First-principles data

Calculations on MgSiO3 [C2/m] with DFT-PBE yield a lattice parameter a of 12.76 Å, a b of 2.919 Å, a c of 5.637 Å, a theoretical density of 3.225 g/cc, an average distance from each atom to its closest neighbor of 1.712 Å and an angle between the a and c axes of the conventional cell of 100.1 deg. When MgSiO3 (phase not stated) is measured, the density is 3.19 g/cm³ (monoclinic).

Calculations on a sheet of GeSb2Se2Te2 [Cm] (1 layer) with DFT-HSE06 (remark: doubtful) yield an E_vac − E_CBM of 5.6 eV.

Calculations on a (001) film of Ag1 Cu1 Sn1 (roughly 13 Å in thickness, outermost Sn sites occupied by Sb) with DFT-PBEsol (remark: doubtful) yield a density of states within about 0.2 eV of the Fermi energy of 0.360 states/eV per atom.

Calculations on LuAl3 [P63/mmc] with r2SCAN+rVV10 yield a density of states within about 0.2 eV of the Fermi energy of 0.329 states/eV per atom.

Calculations on the (111) Ba2 Si1 surface [Fm-3m, no. 225] (13.9 Å slab) with DFT-PBEsol (remark: doubtful: it includes the strain energy of another functional's geometry) yield a surface energy of 0.4 J/m².

Calculations on the (010) Ge5 S1 Se2 Te2 surface [Cm, no. 8] (4.0 Å slab) with optB88-vdW yield an E_vac − E_CBM of 3.8 eV.

Calculations on the neutral vacancy in hcp Cu [P63/mmc, no. 194] (biaxially strained by +2% in the (0001) plane, cell of 36 atoms) with DFT-PBEsol yield a density of states within about 0.4 eV of the Fermi energy of 0.312 states/eV per atom.

Calculations on a sulfur dopant on a bromine site (site 1 of 2) in Br1 Cl1 Li2 [Imma, no. 74] (1 out of 8) with WC (remark: doubtful: it includes the strain energy of another functional's geometry) yield a substitution energy E_sub of 2.8 eV.

With CHGNet 0.3.0 (machine-learned potential), we obtain for the (100) In2 O3 surface [C2/m, no. 12] (5.8 Å slab) a surface energy of 0.6 J/m².

With DFT-PBEsol, we obtain for Hf3 N6 Ti2 Zr1 [Pm, no. 6] a formation enthalpy of -1.9 eV/atom.

Calculations on a copper dopant on a manganese site (site 2 of 2) in Ir1 Mn6 Pt1 [P-6m2, no. 187] (8.33% Cu-doped, under +1% (0001) epitaxial strain) with DFT-PBE (remark: doubtful: the cells may be in different spin or electronic states, so their differences needn't come from the stated change) yield a density of states within about 0.4 eV of the Fermi energy of 1.111 states/eV per atom, a degree of spin polarisation around EF of -6.10 %, a cell spin magnetic moment of 7.945 μB and a largest atomic spin magnetic moment of 2.639 μB.

Calculations on a neutral mercury vacancy in Hg1 S2 Zn1 [R3m, no. 160] (cell size N_atoms = 28) with DFT-r2SCAN (remark: doubtful: the moment doesn't fit the electron count, so bands are partly filled on this k-mesh) yield a cell spin magnetic moment of 0.591 μB and a largest atomic spin magnetic moment of 0.053 μB.

Calculations on a sheet of S2 W1 [P63/mmc, no. 194] (4 layers thick) with DFT (LDA) yield an E_vac − E_CBM of 4.4 eV. Experimentally, S2 W1 (R3m) has an electron affinity of 3.62 eV (film, 1 layer, inverse photoemission with UPS).

Calculations on a zinc dopant on a bismuth site in Bi1 F4 Na1 [R-3m, no. 166] (1 out of 4) with DFT-r2SCAN yield a lattice parameter a of 4.001 Å, a c of 18.10 Å, an average distance from the dopant site to its 8 nearest neighbors of 2.295 Å and a relative variation of the volume per atom of -5.888 %.

With DFT-PBEsol, we obtain for a silicon dopant on a germanium site (site 2 of 2) in Ge2 Hf1 O8 Zr1 [I-4, no. 82] (1 out of 4) a lattice parameter a of 4.828 Å, a c of 10.49 Å, an average distance from the dopant site to its 4 nearest neighbors of 1.673 Å and a relative variation of the volume per atom of -1.449 %.

Calculations on the (010) Ca2 Cu1 O3 surface [Immm, no. 71] (5.7 Å slab) with DFT-PBEsol yield a computed band-gap energy of 0.0 eV. In experiments on bulk Ca2 Cu1 O3 (Immm), the band gap is 1.7 eV (electron spectroscopy).

With PET-OMat-S (machine-learned potential), we obtain for the (100) Co3 V1 surface [I4/mmm, no. 139] (5.2 Å slab) a surface energy of 2.9 J/m².

Calculations on Ga3 In1 Se4 [P21/m, no. 11] with PET-OMAD-S+D3(BJ) (machine-learned potential) yield a lowest q = 0 optical phonon frequency ν_opt (minus sign if imaginary) of 22.07 1/cm.

Calculations on the (010) B4 N3 P1 surface [Cm, no. 8] (5.4 Å slab) with HSE06@PBE yield a computed band-gap energy of 3.8 eV.

Calculations on the (111) antifluorite Mg2Pb surface (8.0 Å slab) with PW91 (remark: doubtful: it includes the strain energy of another functional's geometry) yield a surface energy of 0.4 J/m².

Calculations on a neutral gallium vacancy in Ga1 In1 P1 Sb1 [Pmm2, no. 25] (32-atom cell, chemical potentials of the pure elements) with DFT-PBEsol yield a formation energy E_f of 2.1 eV.

Calculations on a silicon dopant on an aluminum site in chalcopyrite CuAlS2 (1 out of 8) with DFT (LDA) (remark: doubtful) yield a cell spin magnetic moment of 0.000 μB and a largest atomic spin magnetic moment of 0.000 μB.

Calculations on a sheet of 3R-MoS2 [R3m] (5 layers) with PBE+D3(BJ) (remark: doubtful) yield a valence band maximum below the vacuum level of 5.3 eV. Measurements on MoS2 (2H monolayer, P63/mmc) find an ionisation energy of 6.02 eV (monolayer, UPS).

Calculations on Bi substituting for Nb (site 1 of 2) in Nb2WMoS8 [Pmm2] (25% Bi) with r2SCAN+D3(BJ) yield a lattice parameter a of 3.314 Å, a b of 12.12 Å, a c of 5.806 Å, an average distance from the dopant site to its 6 nearest neighbors of 2.650 Å and a relative variation of the volume per atom of 4.173 %.